Task: estimate the PBE result for a (1 1 0)-oriented surface of ZrTaSi4 [F222] (film thickness 4.3 Å).
Answer: work function Φ 3.9 eV

Task: estimate the PBEsol result for the (110) surface of Ti2CuAl [Pmmm] (9.2 Å film).
Answer: work function Φ 4.4 eV

Q: What does PBE give for a (1 0 0)-oriented surface of PdNiGe2 [Pmn2_1] (film thickness 5.3 Å)?
A: The work function Φ is 4.3 eV.

Q: What does PBE give for a (100) film of TaGa3 (about 10 Å thick, with Cd for the outermost Ga)?
A: The work function Φ is 4.3 eV.

Q: What does LDA give for a (0 1 0)-oriented surface of Ta2NbCN2 [Amm2] (film thickness 18.3 Å)?
A: The work function Φ is 4.8 eV.

Q: What does PW91 give for a film, in (010) orientation, of AgAl3 (thickness ≈ 12 Å, indexed as {110} in the underlying cubic cell, Cu substituted for the outermost Ag)?
A: The work function Φ is 4.2 eV.

Task: estimate the r2SCAN+rVV10 result for an isolated sheet of SnMoS2Se2 [Pm] (1L).
Answer: work function Φ 6.0 eV

Q: What does PBEsol give for the (110) surface of AuCu2Al [Pmmm] (6.6 Å film)?
A: The work function Φ is 4.9 eV.

Task: estimate the LDA result for a film, in (111) orientation, of HfIr3 (thickness: approx. 9 Å).
Answer: work function Φ 5.1 eV

Q: What does r2SCAN+rVV10 give for an isolated sheet of CrTaTe4 [Pmn2_1] (layer count 2)?
A: The work function Φ is 4.8 eV.

Q: What does rev-vdW-DF2 give for a (1 0 0)-oriented surface of C54 TiGe2 (film thickness 3.7 Å)?
A: The work function Φ is 4.2 eV.

Q: What does r2SCAN give for a (0001)-oriented surface of Te-I (film thickness 8.0 Å)?
A: The work function Φ is 4.7 eV.
Experimentally, Te (P3121) has a work function of 4.95 eV.

Q: What does PBEsol give for a (1 0 0)-oriented surface of MoFeAl [I4mm] (film thickness 7.1 Å) (remark: doubtful)?
A: The work function Φ is 4.0 eV.

Task: estimate the PBE result for a (1 0 0)-oriented surface of IrCo6 [C2/m] (film thickness 4.1 Å).
Answer: work function Φ 4.3 eV

Q: What does PBEsol give for a film, in (100) orientation, of Nb2C (ca. 11 Å thick, outermost niobium exchanged for tungsten)?
A: The work function Φ is 4.2 eV.

Task: estimate the LDA result for a (1 0 0)-oriented surface of Fe2CoNi [Imm2] (film thickness 3.7 Å).
Answer: work function Φ 4.2 eV

Task: estimate the RPBE result for a (0 1 0)-oriented surface of ZrTiSi2 [Pmc2_1] (film thickness 10.4 Å).
Answer: work function Φ 3.3 eV

Q: What does PBE give for a (0 1 0)-oriented surface of VWSi4 [Cmmm] (film thickness 15.6 Å)?
A: The work function Φ is 4.4 eV.

Q: What does vdW-DF-cx give for the (110) surface of V2MnCo [P4/mmm] (4.0 Å film)?
A: The work function Φ is 4.3 eV.

Q: What does PBEsol give for a film, in (111) orientation, of LaIn3 (thickness: approx. 8 Å)?
A: The work function Φ is 3.6 eV.

Q: What does HSE06 give for a (0 0 1)-oriented surface of Hg2As3I [C2/c] (film thickness 12.5 Å)?
A: The work function Φ is 4.4 eV.

Q: What does PBE+D4 give for a (0001)-oriented surface of hexagonal CuS (film thickness 13.5 Å)?
A: The work function Φ is 3.7 eV.

Task: estimate the WC result for an isolated sheet of ZnSiTe3 [R3m] (1L) (remark: doubtful).
Answer: work function Φ 4.7 eV

Task: estimate the rVV10 result for the (100) surface of NbV [Cmmm] (9.6 Å film).
Answer: work function Φ 4.0 eV